Simulation summary

PBEsol predicts that NaLaO2 (sodium lanthanum oxide) [R3m] has a hole effective mass (harmonic mean over directions) of 1.420 m₀. PBE0 gives InAl2GaBAs5 [Cm] a cell volume per atom of 21.7 Å^3/atom. AM05 gives La2ScSnN [P4/mmm] (fixed La2YSnN cell) a mean density of states in a window of roughly ±0.2 eV centred on E_F of 0.912 states/eV per atom. PBEsol predicts that LaYO3 [R-3] has a cell volume per atom of 15.7 Å^3/atom. MACE-MPA-0 (machine-learned potential) gives HfZr3Sn2N2 [P3m1] a Voigt–Reuss–Hill shear modulus of 75.49 GPa, a Young's modulus E in the Hill approximation of 196.3 GPa, a c11 of 258.4 GPa, a c12 of 116.8 GPa, a c13 of 120.5 GPa and a c33 of 242.2 GPa. HSE06 gives Na4H2ClBr [P2/m] (at 6 GPa) a cell volume per atom of 16.4 Å^3/atom. mBEEF predicts that SrCaAu2Ga2 [P-3m1] (uniaxial strain ε = +0.75% along [1-100]) has a cell volume per atom of 23.9 Å^3/atom. r2SCAN predicts that LiNbO3-type zinc metatitanate has a static ε_r of 33.5. As measured, ZnTiO3 (R-3) has a static permittivity of 19 (microwave dielectric resonator). MACE-MPA-0 (machine-learned potential) gives delafossite silver indium oxide a cell volume per atom of 15.6 Å^3/atom. Measurements on it find a volume of 14.63 Å³/atom (diffraction). r2SCAN+D3(BJ)+SOC gives Cs2ZrCl6 (cesium zirconium chloride) [P-3m1] (uniaxial strain ε = +1% along [1-100]) a strain energy of 0.264 meV/atom and a uniaxial stress (+ tensile, − compressive) of 0.275 GPa. r2SCAN predicts that HfOsIrAl [F-43m] has a calculated E_gap of 0.51 eV. AM05 predicts that Rb2NaBaF6 [Fm-3m] (remark: doubtful: the average over energy may be far from the value at the Fermi level itself, and can even change the other way) has a mean density of states in a window of roughly ±0.2 eV centred on E_F of 1.318 states/eV per atom. optB88-vdW gives Y2Ru3Ni [R-3m] (remark: doubtful: it includes the strain energy of another functional's geometry) an E_form of -0.41 eV/atom. GW (G₀W₀@PBE) gives RuB (ruthenium monoboride) [P-6m2] a mean density of states in a window of roughly ±0.2 eV centred on E_F of 0.253 states/eV per atom and a ⟨v_F⟩ of 7.185 10⁵ m/s. PBEsol+DMFT predicts that ordered Zr0.5Ti0.5N [P-3m1] has a long-time d-shell moment in the paramagnet (maximum over sites) of 0.077 μB, a largest instantaneous d-electron local moment of 1.409 μB and a quasiparticle mass enhancement factor m*/m_b of 1.081. PBEsol predicts that Sr2As2O2Te3 [C2/m] (remark: doubtful) has a one-third of the trace of the high-frequency dielectric tensor of 19.24 and a polarization-averaged long-wavelength refractive index of 4.387. MS-PBEl predicts that HfNb2Si2C5 [P3m1] has a cell volume per atom of 13.0 Å^3/atom. PBEsol predicts that LuTi2Mn3 [P4/mmm] has a frequency of the lowest Γ-point optical mode (negative values denote imaginary frequencies) of 75.26 cm⁻¹. LDA predicts that Be2Zn [Fd-3m] has a mean density of states in a window of roughly ±0.2 eV centred on E_F of 0.122 states/eV per atom, a Voigt–Reuss–Hill shear modulus of 88.56 GPa, a Young's modulus E in the Hill approximation of 216.3 GPa, a c11 of 239.3 GPa, a c12 of 74.35 GPa and a c44 of 92.88 GPa. HLE16 gives LiK2BiCl6 [R3] (remark: doubtful) an electron effective mass m* of 2.16 m₀. MACE-MPA-0+D3(BJ) (machine-learned potential) gives CdZn3S2Se2 [R3m] a Voigt–Reuss–Hill shear modulus of 21.68 GPa, a Young's modulus E in the Hill approximation of 58.37 GPa, a c11 of 91.72 GPa, a c12 of 49.65 GPa, a c13 of 41.46 GPa and a c33 of 121.8 GPa. LDA gives Al2SbAs [P-4m2] (1 + 1 superlattice) a hole effective mass (harmonic mean over directions) of 0.185 m₀. PET-OMat-S (machine-learned potential) predicts that Ag2HgPbS2Se2 [Fmm2] (remark: metallic, and in good metals electrons carry most of the heat; the lattice part leaves out scattering by electrons, so may be too high) has a frequency of the lowest Γ-point optical mode (negative values denote imaginary frequencies) of 26.52 cm⁻¹, an isotropic average of the lattice thermal conductivity tensor at room temperature of 0.965 W/m·K and a lattice thermal conductivity (κ_xx + κ_yy + κ_zz)/3 at room temperature with one isotope per element of 0.968 W/m·K. HISS gives PbGe5 [P-4m2] a mean density of states in a window of roughly ±0.4 eV centred on E_F of 0.036 states/eV per atom.